First-principles data

Within PBEsol, rhombohedral ordered NbGa0.5Al1.5 (R-3m) (pressurized to 9 GPa) (remark: without LO-TO splitting) is found to have a top zone-centre optical mode of 585 cm⁻¹. rhombohedral Zn2Cd2S3Te (R3m) (-1% (0001) biaxial strain) was studied in LDA, where its theoretical E_gap equals 0.00 eV. SrGa2Ge2 (P-3m1) was studied in HSE06, where its ΔE_f equals -0.36 eV/atom. Pt5Ga (P-1) was studied in r2SCAN+SOC, where its theoretical E_gap equals 0.00 eV. Within HSE06, rhombohedral HfBi2CaO6 (R3) (-2.4% (0001) biaxial strain) is found to have a lowest optical phonon frequency at Γ (imaginary shown as negative) of 75.37 cm⁻¹. Within r2SCAN+D3(BJ), Au2Se2BrCl (P1) is found to have a mass per unit volume of 6.859 g cm⁻³, an average nearest-neighbor distance of 2.382 angstrom, a mean Cl NN distance of 2.324 angstrom and a mean Br NN distance of 2.443 angstrom. monoclinic ordered Ta0.5Nb0.5 (P21/m) was studied in optB86b-vdW, where its ΔE_f equals -0.01 eV/atom. GaCsS2-mC16 was studied in DD-r2SCANH+SOC, where its theoretical E_gap equals 5.51 eV. Within PBEsol, cubic BiNiLa (F-43m) (shear strain of +3.6% between the [001] and [110] directions) is found to have a theoretical direct gap E_g,dir of 0.660 eV. Cd2ZnSeTe2 (I-4m2) was studied in r2SCAN, where its volume equals 30.8 Å³ per atom. monoclinic NaS2F2 (C2/m) was studied in LDA, where its ΔE_f equals -1.61 eV/atom. trigonal W2YCsO8 (P-3m1) was studied in HSE06, where its volume equals 22.1 Å³ per atom. cubic CaTiF6 (calcium fluorotitanate) (Fm-3m) (under uniaxial strain of -1% in the [110] direction) was studied in SevenNet-l3i5 (machine-learned potential), where its volume equals 18.0 Å³ per atom. Measurements on unstrained CaTiF6 (R-3m) find a volume of 16.99 Å³/atom (diffraction). Within r2SCAN, tetragonal Sc2HgSe4 (P-42m) is found to have a conduction-band effective mass of 0.23 m_e. BaZn2GeAs (I4mm) was studied in LDA, where its DOS within ~0.2 eV of E_F equals 0.351 states/eV per atom. Within r2SCAN, tetragonal NiLa2N2 (I4/mmm) is found to have a length of lattice vector a of 3.760 angstrom, a lattice constant c of 12.04 angstrom, a mass per unit volume of 7.108 g cm⁻³ and an average nearest-neighbor distance of 2.078 angstrom. Within PET-MAD-S 1.6 (machine-learned potential), rhombohedral ZnMg6O7 (R-3m) is found to have a K_0 of 163 GPa. Y3ScAs3S (Amm2) was studied in PBEsol, where its polycrystalline longitudinal sound velocity equals 5.568 km s⁻¹, its S-wave velocity of the polycrystalline material equals 3.310 km s⁻¹ and its elastic-constant Debye temperature T_D equals 389.1 K. cubic TiP (titanium(III) phosphide) (Fm-3m) (at the lattice parameters of AlP) was studied in HISS, where its DOS within ~0.2 eV of E_F equals 0.518 states/eV per atom and its mean Fermi velocity ⟨v_F⟩ equals 6.806 10⁵ m/s. Within HSE06+BSE, orthorhombic Li2KF3 (Immm) is found to have a binding energy E_b of the lowest-energy direct exciton of 1.730 eV, a lowest optically allowed excitonic transition energy of 7.782 eV and a refractive index n at 589 nm with electron-hole interaction of 1.476. half-Heusler RuZrTe (uniaxial ε_[111] = +2.4%, ε_⊥ = 0) was studied in r2SCAN, where its strain energy per atom equals 8.097 meV/atom and its uniaxial normal stress (compression negative) equals 5.204 GPa. tetragonal Zr3GeO8 (I-42m) (-1% (110) biaxial strain) was studied in r2SCAN, where its lowest optical phonon frequency at Γ (imaginary shown as negative) equals 133.7 cm⁻¹, its relative permittivity ε_r (electronic contribution, averaged over directions) equals 4.785 and its long-wavelength refractive index n_∞ averaged over polarisation directions equals 2.188. Within LDA, MgHf2Sn (P4/mmm) is found to have a DOS within ~0.2 eV of E_F of 0.778 states/eV per atom and a mean Fermi velocity ⟨v_F⟩ of 4.306 10⁵ m/s. 27R-SiC (R3m) (+3% uniaxial strain along [1-100], other dimensions held) was studied in MEAM (force field) (remark: without LO-TO splitting), where its top zone-centre optical mode equals 1178 cm⁻¹. In experiments on unstrained SiC (3C (zinc blende), F-43m), the highest zone-centre phonon is 797.5 cm⁻¹ (292 K, FTIR reflectance). Within MACE-MPA-0 (machine-learned potential), Ti4B2PSe (P-6m2) is found to have a volume of 14.0 Å³ per atom. orthorhombic In2AlCo6Hf3 (Immm) was studied in PBEsol, where its ΔE_f equals -0.40 eV/atom. Within r2SCAN, monoclinic V2CdZnCu2O8 (C2/m) (+1.5% (001) biaxial strain) is found to have a strain energy per atom of 2.982 meV/atom and an average in-plane stress (σ_xx + σ_yy)/2 (tensile > 0) of 2.693 GPa. Within PBEsol, monoclinic AgMo3 (P2/m) is found to have a DOS within ~0.2 eV of E_F of 0.801 states/eV per atom, a mean Fermi velocity ⟨v_F⟩ of 3.899 10⁵ m/s, a modulus of rigidity (Hill average) of 58.57 GPa, an E_VRH of 160.8 GPa, a Hill-averaged Poisson ratio of 0.373 and a polycrystalline longitudinal sound velocity of 5.250 km s⁻¹. Within PBEsol, tetragonal Zn2CdSeTe2 (I-4m2) is found to have a ΔE_f of -0.44 eV/atom. monoclinic Pb3SnS3Se (Cm) was studied in AM05 (remark: doubtful: the cell and its end members may not have kept one structure), where its alloy formation enthalpy from the C2/m parent compounds Pb4S3Se and Sn4S3Se equals 4.446 meV/atom. Within r2SCAN+rVV10, tetragonal ScYP2 (P4/mmm) is found to have an alloy formation enthalpy from the Fm-3m parent compounds ScP and YP of 52.33 meV/atom. bixbyite In2O3 (Ia-3) (+1.5% biaxial strain in the (111) plane) was studied in HSE06, where its theoretical E_gap equals 2.50 eV. Measurements on unstrained In2O3 (cubic, Ia-3) find a band gap of 2.8 eV (direct).